Compound & Space group & Case & Theory & Remark & Result & lab value \\
\hline
Ir2ZrSSe5 & Cm & at 3 GPa & rVV10 & - & density of states within about 0.2 eV of the Fermi level 0.498 states/eV per atom & - \\
RuRh5 & P4/mmm & - & rSCAN & - & formation energy 0.01 eV/atom & - \\
PdCo3GeSi3 & R3 & - & DFT (r2SCAN) & - & volume 11.7 Å³/atom & - \\
LaCN2Cl & P21/m & - & DFT (r2SCAN) & - & lattice constant a 5.338 Å; lattice constant b 4.035 Å; lattice constant c 7.588 Å; density 4.429 g/cm³; mean distance to the nearest neighbour 1.855 Å; β of the conventional cell 100.4 ° & a = 5.33, b = 4.03, c = 7.545 Å (single crystal, 293 K, single-crystal X-ray diffraction, on the paper's own axes) \\
In2Ba & Imma & biaxial ε_∥ = -0.75%, (001) plane & DFT (LDA) & - & density of states within about 0.2 eV of the Fermi level 0.254 states/eV per atom & - \\
Al3CoTi2 & R-3m & in the Ti2AgAl3 lattice & DFT (r2SCAN) & without LO-TO splitting & highest zone-center phonon frequency 479 cm-1 & - \\
copper aluminium disulphide (CuAlS2) & C2 & - & DFT-PBEsol & - & volume 20.2 Å³/atom & CuAlS2 (I-42d): volume = 18.38 Å³/atom (diffraction) \\
L12 ScIr3 & Pm-3m & - & hybrid DFT (HSE06) & - & density of states within about 0.2 eV of the Fermi level 0.683 states/eV per atom; mean Fermi velocity 5.574 10⁵ m/s & - \\